Simulation summary

SnGeSeTe [Pmm2], -0.75% biaxial strain in the (001) plane / PBEsol / length of lattice vector a 4.122 angstrom / lattice parameter b 5.866 angstrom / c-axis length 4.481 angstrom / density ρ 6.098 g/cm^3 / average nearest-neighbor distance 2.805 angstrom / minimum first-shell coordination distance d_min of Te 2.963 angstrom
GeSb2S2Te2 [Imm2] / PET-OMat-S (machine-learned potential) / formation energy per atom -0.1 eV per atom
ZnGaAlO4 [Imma], +4.5% biaxial strain in the (100) plane / r2SCAN / longest O–neighbour distance in the first coordination sphere 2.062 angstrom / ε⊥ (normal to the (100) plane) -2.586 %
HgS [P63mc], started as P63mc (form 1) / PBEsol / Voigt–Reuss–Hill shear modulus 15.71 GPa / Young's modulus (Voigt–Reuss–Hill average) 43.34 GPa / elastic stiffness constant C11 82.77 GPa / elastic stiffness constant C12 53.06 GPa / elastic stiffness constant C13 43.86 GPa / elastic stiffness constant C33 92.49 GPa
FePCl [Pmn21] / r2SCAN / calculated minimum direct energy gap 0.989 eV
HfNb2Si6 [C222] / PET-OMAD-S (machine-learned potential) / bulk modulus 153 GPa
BaSrPdO3 [Imm2], at 6 GPa / PBEsol / length of lattice vector a 3.598 angstrom / lattice parameter b 3.969 angstrom / c-axis length 12.82 angstrom / density ρ 6.882 g/cm^3 / average nearest-neighbor distance 2.175 angstrom / minimum first-shell coordination distance d_min of Ba 2.544 angstrom
PtCo2Ni [P3m1], -1.6% uniaxial strain along [1-100] / PW91 / calculated band gap 0.0 eV
RuIr [P-6m2] / SevenNet-l3i5 (machine-learned potential) / formation energy per atom 0.0 eV per atom
Co3Fe [Pm-3m] / EAM (force field) / minimum optical phonon frequency ω_min at the Γ point (imaginary modes negative) 201.6 cm⁻¹
smithsonite (zinc carbonate) [R-3c], +0.8% biaxial strain in the (0001) plane / r2SCAN / average volume per atom 9 Å^3/atom; vs measured: unstrained ZnCO3 (R-3c): volume = 9.39 Å³/atom (diffraction)
lead fluoride [Fm-3m] / PBE / average volume per atom 18 Å^3/atom; vs measured: volume = 18.02 Å³/atom (diffraction)
Al2InGaO6 [P-6m2] / PBEsol / electron effective mass m* 0.27 m0
ScInN2 [I41/amd], at 15 GPa / PBEsol / length of lattice vector a 4.475 angstrom / c-axis length 8.892 angstrom / density ρ 7.003 g/cm^3 / average nearest-neighbor distance 2.181 angstrom / minimum first-shell coordination distance d_min of N 2.162 angstrom / longest N–neighbour distance in the first coordination sphere 2.284 angstrom
LaLuCO [R3m], +1.5% uniaxial strain along [0001] / PBEsol / average volume per atom 16 Å^3/atom
Zr2CrB2 [P4/mbm] / PBE (remark: not the ground state) / D(E) averaged from about 0.2 eV below to about 0.2 eV above EF 0.733 states/eV per atom / spin polarization ratio near the Fermi energy -47.34 % / maximum atom-resolved spin moment 0.975 μ_B